DFT results

MgAl2TiO6 [R3] / r2SCAN meta-GGA / shear modulus 124.7 GPa / Young's modulus 315 GPa
HfRuGe [Pnma], NSP calculation / r2SCAN meta-GGA / shear modulus 75 GPa / Young's modulus 199 GPa
CaPd2Ge2 [I4/mmm] / r2SCAN meta-GGA / shear modulus 31 GPa / Young's modulus 84 GPa
LiBaAl2Si2 [P-3m1] / r2SCAN meta-GGA / shear modulus 20 GPa / Young's modulus 54 GPa
β-MnO2 [P4_2/mnm] / r2SCAN+U / shear modulus 119 GPa / Young's modulus 307 GPa
BaAgP [P6_3/mmc] / r2SCAN meta-GGA / shear modulus 36 GPa / Young's modulus 88 GPa
PdO2 [Pnma] / DFT (PBE) / shear modulus 59 GPa / Young's modulus 152 GPa
GdMgAu2 [Fm-3m] / DFT (PBE) / shear modulus 10.9 GPa / Young's modulus 31 GPa
Li5B6C6 [P-31m] / DFT (PBE) / shear modulus 89 GPa / Young's modulus 219 GPa
NaAlO2 [Fd-3m] / r2SCAN meta-GGA / shear modulus 123.2 GPa / Young's modulus 297 GPa
TlLuMgS3 [P2_1/m] / r2SCAN+rVV10 / shear modulus 31 GPa / Young's modulus 78 GPa
Tl2PoSe4 [C2/m] / r2SCAN+rVV10 / shear modulus 11 GPa / Young's modulus 29 GPa
MgAl2Ge2 [P-3m1] / DFT (PBE) / shear modulus 28 GPa / Young's modulus 72 GPa
CeOs3B2 [P6/mmm] / r2SCAN meta-GGA / shear modulus 132.8 GPa / Young's modulus 343 GPa
LiCu3S2 [Ibam] / r2SCAN+rVV10 / shear modulus 7 GPa / Young's modulus 20 GPa
CoBeSi [Imm2], NSP calculation / r2SCAN meta-GGA / shear modulus 137 GPa / Young's modulus 337 GPa
Mg2NiCu [Fm-3m] / DFT (PBE) / shear modulus 35.1 GPa / Young's modulus 92 GPa
ReRuP [P-62m] / r2SCAN meta-GGA / shear modulus 134 GPa / Young's modulus 349 GPa
cubic Co3O4 / r2SCAN+U / shear modulus 89 GPa / Young's modulus 235 GPa [lab value: shear modulus = 83.7 GPa (polycrystal, 295 K, resonant ultrasound spectroscopy), Young's modulus = 219 GPa (polycrystal, 295 K, resonant ultrasound spectroscopy)]
Sr2CoSbO6 [Fm-3m], no spin / DFT (PBE) / shear modulus 92 GPa / Young's modulus 226 GPa
Cu4CrTeBr6 [I-4m2] / r2SCAN+U / shear modulus 8 GPa / Young's modulus 21 GPa
ScPt4Al [P4/mmm] / r2SCAN meta-GGA / shear modulus 93 GPa / Young's modulus 243 GPa
Re2O3 [R-3c] / DFT (PBE) / shear modulus 132 GPa / Young's modulus 345 GPa
LaIr5 [P6/mmm] / r2SCAN meta-GGA / shear modulus 86 GPa / Young's modulus 230 GPa
Y2ThS4 [P4/mmm] / r2SCAN meta-GGA / shear modulus 47 GPa / Young's modulus 121 GPa
RbNaTiO3 [C2/c] / r2SCAN meta-GGA / shear modulus 21.8 GPa / Young's modulus 59 GPa
CuBe3 [R3m] / DFT (PBE) / shear modulus 139 GPa / Young's modulus 310 GPa
Li2ScVSn2 [P-3m1] / r2SCAN meta-GGA / shear modulus 50 GPa / Young's modulus 119 GPa
hexagonal antiperovskite Ba3BiN / r2SCAN+rVV10 / shear modulus 17 GPa / Young's modulus 42 GPa
δ2-MoN / r2SCAN meta-GGA / shear modulus 236 GPa / Young's modulus 585 GPa [lab value: MoN (P63mc): shear modulus = 190 GPa (ultrasonic sound velocities)]
Lu2IrIn8 [P4/mmm], NSP calculation / r2SCAN meta-GGA / shear modulus 29 GPa / Young's modulus 78 GPa
B2 TiBe / r2SCAN meta-GGA / shear modulus 83 GPa / Young's modulus 205 GPa